Formula & Symmetry & System & Theory & Volume [Å^3/atom] & measured \\
\hline
HfN$_5$Nb$_2$Ta$_2$ & #107 & - & SevenNet-0 (machine-learned potential) & 11 & - \\
Ga$_3$InSe$_4$ & #156 & - & PET-MAD-S 1.6+D3(BJ) (machine-learned potential) & 25 & - \\
MnAg3 & Pmm2 & - & DFT-PBE & 17 & - \\
AgCo & #51 & - & EAM (force field) & 14 & - \\
Ge$_2$PdPt$_3$Si$_2$ & #6 & - & DFT-r2SCAN & 16 & - \\
FeSi-type chromium monosilicide & - & +1.5% uniaxial strain along [111] & DFT-PBEsol & 12 & unstrained CrSi (P213): volume 12.33 Å³/atom (diffraction) \\
ordered In$_{0.5}$Ga$_{0.25}$Al$_{0.25}$N & P3m1 & P3m1 order with 10% unlike pairs & DFT-PBEsol & 13 & - \\
Bi$_2$OSi$_2$ & #139 & at 3 GPa & PBE+D3(BJ) & 28 & - \\
Al$_5$AsP$_4$ & #119 & - & DFT-PBE & 21 & - \\
GeO$_2$Ti$_2$ & #119 & - & PBE+D3(BJ) & 16 & - \\
Ba$_2$O$_6$PbTi & #123 & at 5 GPa & DFT-PBE & 14 & - \\
CuPt-ordered AlInP$_2$ & - & - & SevenNet-l3i5 (machine-learned potential) & 23 & - \\
cesium iodide & #225 & +1% biaxial strain in the (111) plane & DFT-PBEsol & 56 & unstrained CsI (Pm-3m): volume 47.62 Å³/atom (diffraction) \\
Hg2AsI & P3m1 & - & SevenNet-0 (machine-learned potential) & 31 & - \\
C$_2$Hf$_4$N$_3$Ta & #166 & +0.8% biaxial strain in the (0001) plane & DFT (LDA) & 11 & - \\
Pb3Hg3Se2Te4 & P3m1 & - & DFT-PBEsol & 38 & - \\
Nb$_2$P$_3$Ta & #71 & - & optB88-vdW & 17 & - \\
layered LCO & - & +0.5% uniaxial strain along [0001] & vdW-DF-cx & 8 & unstrained LiCoO2 (R-3m): volume 8.06 Å³/atom (diffraction) \\
hexagonal close-packed osmium & - & - & DFT-PBE & 14 & volume 13.99 Å³/atom (diffraction) \\
magnesium tantalate & #136 & - & DFT-PBE & 12 & volume 11.38 Å³/atom (diffraction) \\
In2NAs & R3m & - & DFT-PBE & 22 & - \\
MgNb$_3$ & #223 & - & PET-OMAD-S (machine-learned potential) & 18 & - \\
rock-salt InN & Fm-3m & - & DFT (LDA) & 12 & InN (P63mc): volume 15.39 Å³/atom (diffraction) \\
LaPdRuSn$_2$ & #119 & +1.6% uniaxial strain along [001] & DFT-PBE & 23 & - \\
barium metasilicate & #38 & +1% biaxial strain in the (001) plane & MACE-MPA-0 (machine-learned potential) & 14 & - \\
Cd3B2Pb3C2 & P-6m2 & - & DFT-PBE & 20 & - \\
BiO$_2$Rb & #166 & - & DFT-PBEsol & 18 & - \\
MgO$_6$Sn$_5$ & #8 & +0.8% uniaxial strain along [010] & DFT-r2SCAN & 18 & - \\
AlGaN$_2$ & #156 & -1.6% biaxial strain in the (0001) plane & DFT-PBE & 11 & - \\
CdSiTe$_2$ & #187 & - & rev-vdW-DF2 & 33 & - \\
lanthanum lutetium oxide & #62 & - & DFT-PBEsol & 14 & - \\
BiGa$_2$LaO$_6$ & #123 & - & DFT-PBE & 12 & - \\